How well do first-principles methods describe orthorhombic perovskite LuCoO3?

Volume. Calculations give 10.21 Å³/atom with PBE, 10.66 Å³/atom with CHGNet 0.3.0 (machine-learned potential), 9.91 Å³/atom with r²SCAN, 9.78 Å³/atom with PBEsol, 10.05 Å³/atom with PBE+U and 9.95 Å³/atom with r²SCAN+U. Experiment gives 10.01 Å³/atom (diffraction).